Simulation summary

DFT-PBE run on hexagonal BaCl2 in P-62m, -3% uniaxial deformation along [0001], cell otherwise fixed finished: strain energy = 4.956 meV atom⁻¹, applied uniaxial stress (σ > 0 for tension) = -1.541 GPa
DFT-PBE run on tetragonal Pb2TiMnO6 in P4/mmm finished: cell parameter a = 3.935 Å, c-axis length = 7.798 Å, crystallographic density Dx = 8.435 g/cm3, mean nearest-neighbour (NN) spacing = 2.098 Å, shortest Mn nearest-neighbour distance = 1.897 Å, distance from manganese to the furthest atom in its first coordination sphere = 1.967 Å
DFT (LDA) run on HfMoSi2 in Pmm2 (remark: without LO-TO splitting) finished: maximum zone-center phonon frequency (no LO-TO splitting) = 400 1/cm
DFT-PBEsol run on tetragonal TiMoRu3Co3 in P-4m2 finished: atomic volume = 12.5 Å^3/atom
r2SCAN+D3(BJ) run on orthorhombic TaMo2ReS8 in Pmm2, -1.5% (010) biaxial strain finished: atomic volume = 17.4 Å^3/atom
DFT-r2SCAN run on orthorhombic NaLa4VO8 in Cmmm finished: largest local magnetic moment (spin contribution) = 1.720 μB
DFT-r2SCAN run on trigonal LiMgGa2Ge2 in P3m1 finished: electronic density of states near the Fermi level (within about 0.2 eV) = 0.262 states/eV per atom
revTPSS run on orthorhombic CdVO3 in Cmmm finished: conduction-band effective mass = 0.84 m_0
PET-MAD-S 1.6 (machine-learned potential) run on rhombohedral Mo3N2 in R-3m (remark: without LO-TO splitting) finished: maximum zone-center phonon frequency (no LO-TO splitting) = 608 1/cm
PET-OMat-S+D3(BJ) (machine-learned potential) run on pyrite-type MgTe2, biaxially strained by +1.5% in the (111) plane, cell otherwise fixed finished: strain energy = 4.131 meV atom⁻¹, average in-plane stress (σxx + σyy)/2 (tensile > 0) = 1.484 GPa
rSCAN run on rhombohedral PtCu4 in R-3m, +0.5% (0001) biaxial strain finished: electronic density of states near the Fermi level (within about 0.2 eV) = 0.325 states/eV per atom
DFT-r2SCAN run on orthorhombic Ru2AsS in Pmm2, P = 15 GPa finished: electronic density of states near the Fermi level (within about 0.2 eV) = 0.481 states/eV per atom, mean carrier speed at the Fermi energy = 4.067 10⁵ m/s
DFT-PBEsol run on monoclinic MgZn3O4 in Pm finished: atomic volume = 11.9 Å^3/atom
DFT-PBE run on trigonal Ta5WN6 in P-31m finished: atomic volume = 10.8 Å^3/atom
DFT-PBEsol run on SiGe in P-3m1 (remark: doubtful: the gap is so narrow that the bands may be crossed or inverted) finished: calculated bandgap energy = 0.05 eV; vs lab value: Si0.5Ge0.5 (alloy, amorphous): optical gap = 1.43 eV (film, hydrogenated a-Si,Ge:H, about 50 at.% Ge, magnetron sputtered, Tauc plot)
DFT (LDA) run on ilmenite-type MnSnO3 in R-3, -2.25% biaxial strain in the (0001) plane finished: magnetization M = 0.00 Bohr magnetons per atom
rev-vdW-DF2 run on WMoTe4 in P-6m2, +4.5% biaxial strain in the (0001) plane (remark: doubtful: the gap is so narrow that the bands may be inverted) finished: directionally averaged hole effective mass (harmonic mean) = 1.347 m_0
WC run on tetragonal MnN in I-4m2 finished: electronic density of states near the Fermi level (within about 0.4 eV) = 0.871 states/eV per atom, largest local magnetic moment (spin contribution) = 1.367 μB; vs lab value: MnN (theta-MnN, tetragonally distorted NaCl type, I4/mmm): ordered moment = 3.3 μB (for Mn, 300 K, neutron powder diffraction)
GW (G0W0@PBE) run on Ga2PAs in Pmn21, +1% biaxial strain in the (001) plane finished: calculated bandgap energy = 1.73 eV; vs lab value: unstrained Ga2PAs (alloy, F-43m): band gap = 2.0 eV (300 K)
r2SCAN+rVV10 run on rhombohedral TiNbCN in R3m finished: electronic density of states near the Fermi level (within about 0.2 eV) = 0.328 states/eV per atom, mean carrier speed at the Fermi energy = 6.601 10⁵ m/s
PET-OMat-S (machine-learned potential) run on monoclinic Cu2Al2SSe3 in C2 finished: bulk modulus K = 69 GPa
LAK run on rhombohedral Co2Al3 in R-3m finished: electronic density of states near the Fermi level (within about 0.2 eV) = 0.526 states/eV per atom, spin polarization near the Fermi level = -34.70 %, largest local magnetic moment (spin contribution) = 1.433 μB
DFT-HSE06 run on orthorhombic CuAgCr2Ti2S8 in Imm2, uniaxially strained by +2% along [100] finished: magnetization M = 0.43 Bohr magnetons per atom
DFT (LDA) run on rhombohedral In2SiS in R3m finished: lowest ω_opt(Γ) (< 0 if imaginary) = 41.58 1/cm
DFT-PBEsol run on Mn2ZnS3 in C2/c (remark: not the ground state) finished: magnetization M = 1.47 Bohr magnetons per atom
DFT (LDA) run on BaTiAg2Sb4 in P4mm finished: electronic density of states near the Fermi level (within about 0.2 eV) = 0.533 states/eV per atom
rev-vdW-DF2 run on tetragonal CdPbO2 in P4mm (remark: doubtful) finished: conduction-band effective mass = 0.70 m_0
DFT (LDA) run on CdZnSSe in P3m1, -0.75% biaxial strain in the (0001) plane finished: calculated smallest valence-to-conduction band gap at the same k-point = 0.530 eV; vs lab value: Cd0.5Zn0.5S0.5Se0.5 (wurtzite, P63mc): band gap = 2.45 eV (film, 300 K, optical transmission)
PET-OMat-S (machine-learned potential) run on orthorhombic Fe5CoB6 in Amm2, +3.6% (100) biaxial strain finished: strain energy = 23.33 meV atom⁻¹, average in-plane stress (σxx + σyy)/2 (tensile > 0) = 12.70 GPa
SCAN run on trigonal PbCdSSe in P3m1 finished: conduction-band effective mass = 0.28 m_0
SCAN run on InGaAlN3 in P3m1 finished: atomic volume = 10.0 Å^3/atom
DFT-r2SCAN run on CdPbSTe in R3m finished: crystallographic density Dx = 7.311 g/cm3, mean nearest-neighbour (NN) spacing = 2.918 Å, cell parameter a = 4.245 Å, average of the 6 shortest interatomic distances from the Pb site = 3.109 Å